Simulation summary

| Compound | Space group | Theory | Remark | Formation energy [eV atom⁻¹] | measured |
|---|---|---|---|---|---|
| ordered Ti$_{0.5}$Zr$_{0.5}$N | No. 187 | MS-PBEl | - | -1.56 | - |
| Cu2 Ge1 Mg1 Se4 | No. 82 | HSE06 | - | -0.63 | - |
| HgZn7S7Se | P3m1 | r2SCAN | - | -0.85 | - |
| Cr1 Fe3 Hf4 | No. 123 | PET-OMat-S (machine-learned potential) | - | -0.21 | - |
| Fe1 Lu1 Mo1 | No. 74 | r2SCAN | doubtful: it includes the strain energy of another functional's geometry | 0.12 | - |
| Al1 C1 V2 | No. 160 | SCAN | doubtful: it includes the strain energy of another functional's geometry | -0.57 | Al1 C1 V2 (P63/mmc): formation enthalpy = -188.3 kJ/mol (298 K, from measured equilibrium temperature) |
| Br6 Ga1 Sb1 | No. 148 | HSE06 | doubtful: it includes the strain energy of another functional's geometry | -0.69 | - |
| Ga5 S1 Sb3 | No. 193 | r2SCAN | - | 0.07 | - |